CoTaTe2 (P21/c): calculated and measured properties

Volume. Calculations give 22.34 Å³/atom with rev-vdW-DF2, 24.52 Å³/atom with DFT-PBE, 23.26 Å³/atom with rVV10, 23.1 Å³/atom with optB88-vdW, 22.29 Å³/atom with r2SCAN+D3(BJ), 24.02 Å³/atom with DFT (r2SCAN) and 22.84 Å³/atom with r2SCAN+rVV10. In the lab it is 22.21 Å³/atom (298 K, diffraction).